Calculations on ordered In₀.₅Al₀.₅P (I4̄2d) (-1.5% (001) biaxial strain) with LAK yield an energy relative to the unstrained cell of 4.197 meV/atom and a mean in-plane stress, positive in tension of -1.842 GPa.
With PET-OMAD-S+D3(BJ) (machine-learned potential), we obtain for Zr₃SSe₅ (P31m) a volume of 22.3 Å³ per atom.
With PBEsol, we obtain for Li₃NbO₄ (lithium orthoniobate) (I4/mmm) (+1.5% (110) biaxial strain, out-of-plane dimension fixed) a calculated smallest direct gap of 1.181 eV.
Calculations on zinc-blende ScN (F-43m) with PBEsol yield a static dielectric constant of 13.2. In experiments on ScN (Fm-3m), the static permittivity is 29.5 (film, spectroscopic ellipsometry).
Calculations on Ti₃MoAl₂ (P4/mmm) (using the Ti₃MoGa₂ cell parameters) with HSE06 yield a calculated band gap of 0.00 eV.
With HSE06, we obtain for hcp ruthenium ([112̄0] axis strained by +3%, remaining dimensions unchanged) a calculated band gap of 0.00 eV. In the lab, unstrained Ru (P63/mmc) shows a band gap of 0 eV (a metal, no gap).
With PBEsol, we obtain for Cs₂CdS₂ (Ibam) an elastic Debye temperature of 131.8 K.
With PBEsol, we obtain for Hf₃Ni₂Ga (P4/mmm) a volume of 16.2 Å³ per atom.
Calculations on LiH4WNS4 (I-4) with rVV10 yield a formation energy of -0.64 eV per atom.
Calculations on NiCuAg₃ (Cm) with HSE06 (remark: without LO-TO splitting) yield a highest zone-center phonon of 187 cm⁻¹.
Calculations on AuPd₂In (I4/mmm) with AM05 yield a formation energy of -0.44 eV per atom.
Calculations on CaNiCu (Imma) with PBEsol yield a formation energy of -0.15 eV per atom.